Calculations on a (100) slab of intermetallic Ca5Cu2 (C2/c) with r2SCAN yield a vacuum work function of 2.70 eV.
With r2SCAN+rVV10, harmonic, we obtain for ordered Mg0.2Cd0.8Te (I-4m2) an ω_min at cell-doubling q-points (r2SCAN, negative if imaginary) of 17 cm-1, a highest zone-centre mode frequency from r²SCAN, neglecting LO–TO splitting of 271 cm-1, a frequency of the lowest-lying optic mode at the Brillouin-zone centre (r²SCAN, imaginary taken as negative) of 29 cm-1 and a maximum phonon frequency (r2SCAN) of 281 cm-1.
With HSE06, we obtain for SrSmFeO4 (I4mm) (remark: 4f levels left out) a calculated minimum vertical gap between the valence and conduction bands of 3.61 eV.
Calculations on CdTiO3 (Pnma) with HSE06 yield a calculated electronic band gap of 3.75 eV. Measurements on CdTiO3 (Pnma) find a band gap of 2.8 eV (powder, diffuse reflectance).
With r2SCAN, we obtain for Mg3Ru2O9 (P-1) a ΔHf of -1.70 eV atom⁻¹.
With r2SCAN, we obtain for SrMnPF (P4/nmm) a bulk elastic modulus of 63 GPa.
Calculations on cesium tetrafluoroaluminate (P-62m) with HSE06 yield a calculated minimum vertical gap between the valence and conduction bands of 9.51 eV.
Calculations on Sr4GeP4 (P-43n) with r2SCAN+rVV10 yield a shear modulus G of 33 GPa and a Young's modulus of 82 GPa.
With r2SCAN+rVV10, we obtain for Ga3S (gallium sulfide) (R-3m) a crystallographic density Dx of 5.55 g/cm³, a formation energy ΔEcp relative to the most competing phases of 209 meV per atom, an E_coh of 3.22 eV atom⁻¹ and a D(EF) of 0.28 per eV per atom.
Calculations on magnesium niobate (Pbcn) with Boltzmann equation in the hybrid HSE06 yield a relative weight of the Wigner coherence term in κ_lat at 300 K (BTE with the HSE06 hybrid functional) of 11.50 %, a κL,max/κL,min at 300 K (HSE06, BTE) of 1.68, a smallest eigenvalue of the HSE06 κl tensor at 300 K of 4.58 W m⁻¹ K⁻¹, a mean relative phonon linewidth at 300 K (BTE, HSE06) of 1.78 % and an average lattice thermal conductivity at 300 K from the Boltzmann transport equation (HSE06) of 5.67 W m⁻¹ K⁻¹.
Calculations on ordered In0.125Al0.875N (Cm) with r2SCAN yield a static dielectric constant κ of 8.6.
Calculations on intermetallic Fe8Ir (R-3) with r2SCAN yield a width of the hyperbolic energy window of 0.00 eV, a C* (CIE L*C*h) of 5, a L* of 79, an a* value of 1, a CIE b* of 5 and a lowest plasma energy ħω_p over all polarisations of 4.67 eV.
Calculations on Sr14Nb6O29 (strontium niobium oxide) (P1) with HSE06 yield an optical dielectric constant of 3.48, a lowest zone-center optical phonon frequency of 31 cm-1 and a frequency of the highest optical mode at the Γ point (LO–TO splitting included) of 868 cm-1.
Calculations on Ba2YInSe5 (barium yttrium indium selenide) (Cmc2_1) with HSE06 yield a calculated electronic band gap of 2.04 eV. When it is measured, the band gap is 2.31 eV (powder, diffuse reflectance).
Calculations on Sn2O3 (P21/c) with vdW-DF3-opt2 yield an atomic volume of 15.4 Å3/atom.
Calculations on ordered Mg0.75Hg0.25Te (P-43m) with r2SCAN yield an atomic volume of 34.1 Å3/atom.